La2Cu2O5 (Pbam): theory against experiment

### Néel temperature
| source | value | notes |
|---|---|---|
| r2SCAN linear response, Monte Carlo | 245 K | calculated |
| r²SCAN | 246 K | calculated |
| expt. | 120 K | by NMR and muon spin relaxation |

### Volume
| source | value | notes |
|---|---|---|
| MACE-MPA-0 (machine-learned potential) | 12.62 Å³/atom | calculated |
| PET-MAD-S 1.6 (machine-learned potential) | 12.2 Å³/atom | calculated |
| r2SCAN+SOC | 12.36 Å³/atom | calculated |
| PBE | 12.7 Å³/atom | calculated |
| HSE06 | 12.42 Å³/atom | calculated |
| r2SCAN+U | 12.49 Å³/atom | calculated |
| PBEsol | 12.04 Å³/atom | calculated |
| r2SCAN+D3(BJ) | 12.19 Å³/atom | calculated |
| r²SCAN | 12.35 Å³/atom | calculated |
| SevenNet-l3i5 (machine-learned potential) | 12.61 Å³/atom | calculated |
| expt. | 12.53 Å³/atom | diffraction |
| expt. | 12.52 Å³/atom | 296 K, diffraction |